DFT results

| Crystal | Space group | Method | r2SCAN+U volume at room temperature including vibrational effects [Å^3/atom] | expt. |
|---|---|---|---|---|
| cubic EuCu3O4 | Pm-3n, #223 | r2SCAN+U, at 300 K with vibrations | 11.50 | - |
| triclinic MgMn2(PO4)2 | P-1, #2 | r2SCAN+U, at 300 K with vibrations | 12.21 | - |
| CuMnO2 | C2/m | r2SCAN+U, at 300 K with vibrations | 11.71 | volume 11.38 Å³/atom (diffraction) |
| rhombohedral PbNiF6 | R-3, #148 | r2SCAN+U, at 300 K with vibrations | 13.76 | volume 13.71 Å³/atom (diffraction) |